{"formula": "Cu3W", "sg": "Pmm2, orthorhombic", "xc": "r2SCAN+D3(BJ)-ATM", "volume per atom [Å^3/atom]": 12.7}
{"formula": "AlBAs2", "sg": "P-4m2, tetragonal", "case": "(100) biaxial strain, ε = -3%", "xc": "DFT-PBEsol", "volume per atom [Å^3/atom]": 17.2}
{"formula": "Bi2Cd4O", "sg": "I4/mmm, tetragonal", "xc": "DFT-PBEsol", "volume per atom [Å^3/atom]": 23.2}
{"formula": "Li2RuIn", "sg": "F-43m", "xc": "AM05", "volume per atom [Å^3/atom]": 15.0}
{"formula": "Al6P5As", "sg": "C222, orthorhombic", "xc": "GFN1-xTB (tight binding)", "volume per atom [Å^3/atom]": 21.5}
{"formula": "ordered PtS0.5Se0.5Te", "sg": "Cm, monoclinic", "xc": "r2SCAN+rVV10", "volume per atom [Å^3/atom]": 21.8}
{"formula": "ordered Sc0.625In0.375N", "sg": "R-3m, rhombohedral", "xc": "DFT-HSE06", "volume per atom [Å^3/atom]": 11.7}
{"formula": "InNaSe2", "sg": "R3m, rhombohedral", "xc": "DFT-PBEsol", "volume per atom [Å^3/atom]": 24.2, "experimental value": "InNaSe2 (R-3m): volume = 23.79 Å³/atom (diffraction)"}
{"formula": "stannite SnZnAg2Te4", "xc": "PET-MAD-S 1.6 (machine-learned potential)", "volume per atom [Å^3/atom]": 32.3}
{"formula": "La4N3", "sg": "I4/mmm", "xc": "DFT-HSE06", "volume per atom [Å^3/atom]": 21.0}
{"formula": "LaNaO2", "sg": "R3m, rhombohedral", "xc": "DFT-r2SCAN", "volume per atom [Å^3/atom]": 16.9}
{"formula": "Pt3Rh", "sg": "Pm-3m", "case": "at 4 GPa", "xc": "SCAN", "volume per atom [Å^3/atom]": 14.3}